ZrPtSi2 (space group Pmc2_1), neutral missing Pt atom, supercell size: 32 atoms, reference: pure elements by DFT-PBE (remark: doubtful: it includes the strain energy of another functional's geometry) => formation energy 2.2 eV
HgZn7S6Te2 (space group P3m1), neutral S vacancy (site 3 of 6), 48-atom cell, from the pure elements by DFT-PBEsol => formation energy 1.3 eV
KLaTiO4 (space group P4/nmm), (100) surface, 9.5 Å film by DFT-PBEsol => calculated band gap 2.5 eV [experiment: bulk KLaTiO4 (P4/nmm): band gap = 4.09 eV (powder)]
BiSbS3 (space group Cm), ultrathin sheet, 1L by PBE+D3(BJ) (remark: doubtful) => electron affinity 5.1 eV
Zr3Si2 (space group P4/mbm), (1 0 0) face, 3.6-Å-thick slab by DFT (LDA) => calculated band gap 0.0 eV
CdTeMoO6 (space group P-421m), Zn substituting for Cd, 1 in 4 by PBE+D3(BJ) => lattice constant a 5.266 Å, lattice constant c 9.030 Å, mean distance from the doped site to its 4 nearest neighbours 2.031 Å, change in volume per atom -1.704 %
LaRhGe3 (space group I4mm), (1 0 0) face, 8.8-Å-thick slab by DFT (LDA) (remark: doubtful: it includes the strain energy of another functional's geometry) => surface energy 1.3 J/m²
Lu2CdS4 (space group Fd-3m), neutral Lu vacancy, 28-atom cell by DFT-PBEsol (remark: doubtful: the moment doesn't fit the electron count, so bands are partly filled on this k-mesh) => net spin moment of the cell 2.15 μB, largest spin moment on one atom 0.422 μB